| Crystal | Space group | System | measured | Functional | Remark | Result |
|---|---|---|---|---|---|---|
| rutile tungsten dioxide | P42/mnm | (110) plane strained biaxially by -1% | - | DFT (PBEsol) | doubtful | strain energy Es 5.611 meV per atom |
| La-Co compound La3Co2 | R-3 | - | - | BLYP | - | calculated bandgap 0.0 eV |
| L12 Pt3Mn | Pm-3m | spins alternating (110) planes | - | DFT (PBEsol) | doubtful: it includes the strain energy of another functional's geometry | ΔE vs. FM start 35.13 meV per Mn atom |
| silver aluminum telluride | I-42d | (001) plane strained biaxially by +1.6% | unstrained AgAlTe2 (I-42d): a = 6.29, c = 11.83 Å (experiment) | DFT (PBE) | - | length of lattice vector a 6.511 Å; lattice constant c 11.99 Å; volumetric mass density 5.098 g/cm^3; ⟨dNN⟩ 2.708 Å; shortest bond length from Te to its first coordination sphere 2.667 Å; d_max from Te to its first coordination shell 2.831 Å |
| Fe-Co-Ni compound FeCoNi2 | Pmm2 | - | - | DFT (PBE) | - | density of states N(E) averaged over approximately EF ± 0.2 eV 0.711 states/eV per atom; spin polarization around the Fermi energy -56.85 %; largest local spin magnetic moment μ_spin 2.753 μB |
| In8SSe7 | Pm | - | - | rev-vdW-DF2 | - | atomic volume 29 Å^3/atom |
| ScGaAl2As4 | I4/mmm | - | - | GFN1-xTB (tight binding) | - | atomic volume 15 Å^3/atom |
| Pb2STe | C2/m | C2/m order | - | DFT (PBEsol) | - | length of lattice vector a 7.515 Å; b-axis length 13.23 Å; lattice constant c 7.545 Å; volumetric mass density 8.095 g/cm^3; ⟨dNN⟩ 2.979 Å; conventional unit cell angle β 109.6 degrees |
| barium zirconium tin oxide (Ba2ZrSnO6) | P4/mmm | (110) plane strained biaxially by +3.6% | unstrained BaZr0.5Sn0.5O3 (alloy, Pm-3m): band gap 4.2 eV (UV-vis diffuse reflectance at room temperature) | HSE06@PBE | - | calculated bandgap 4.6 eV |
| hafnium zirconium niobium oxide (HfZr2NbO8) | P-4m2 | - | - | DFT (PBE) | doubtful: the average over energy may be far from the value at the Fermi level itself, and can even change the other way | density of states N(E) averaged over approximately EF ± 0.4 eV 0.256 states/eV per atom |
| C4Ge2Si5Sn | P3m1 | (10-10) plane strained biaxially by -1.5% | - | PET-MAD-S 1.6 (machine-learned potential) | - | strain energy Es 5.965 meV per atom; mean in-plane stress σ∥ (positive = tensile) -4.583 GPa |
| SSeTe2Zn4 | Pm | - | - | revPBE+D3(BJ) | - | effective mass of electrons 0.12 m_0 |
| As3B2In3P2 | R3m | - | - | r2SCAN meta-GGA | - | atomic volume 21 Å^3/atom |
| HfZr2TiO8 | C222 | -3% uniaxial strain along [100] | - | rev-vdW-DF2 | - | effective mass of electrons 0.86 m_0 |
| thortveitite (scandium disilicate) | - | - | - | DFT (PBEsol) | - | effective mass of electrons 1.91 m_0 |
| NaI | Fm-3m | -1.2% biaxial strain in the (001) plane | unstrained NaI (Fm-3m): band gap 5.9 eV (at an uncertain temperature) | DFT-LDA | - | calculated bandgap 3.9 eV |
| Nb-Ti-Mo compound NbTiMo2 | Fm-3m | - | - | PET-MAD-S 1.6 (machine-learned potential) | - | bulk modulus K 149 GPa |
| barium zirconium lead oxide (Ba2ZrPbO6) | P4/mmm | (001) plane strained biaxially by -1.2% | - | SevenNet-l3i5 (machine-learned potential) | without LO-TO splitting | ω_max(Γ) 628 1/cm |
| zinc tin oxide (ZnSnO2) | P-6m2 | - | - | rev-vdW-DF2 | - | atomic volume 17 Å^3/atom |
| HfSi4C5 | R3m | - | - | GFN1-xTB (tight binding) | - | effective mass of electrons 4.02 m_0 |
| InBSb2 | R3m | at 3 GPa | - | optB88-vdW | - | density of states N(E) averaged over approximately EF ± 0.2 eV 0.215 states/eV per atom; avg. Fermi velocity vF 4.608 10⁵ m/s |
| GeO3Sn | Amm2 | - | - | DFT (PBEsol) | - | calculated lowest direct bandgap 2.095 eV |
| potassium nickel molybdenum oxide (KNiMo2O8) | P-3m1 | - | - | PBE+U | - | net magnetization 0.1 μB/atom |
| barium strontium zirconium oxide (BaSrZr2O6) | Cmcm | - | - | r2SCAN meta-GGA | - | length of lattice vector a 8.303 Å; b-axis length 8.366 Å; lattice constant c 8.310 Å; volumetric mass density 5.793 g/cm^3; ⟨dNN⟩ 2.225 Å |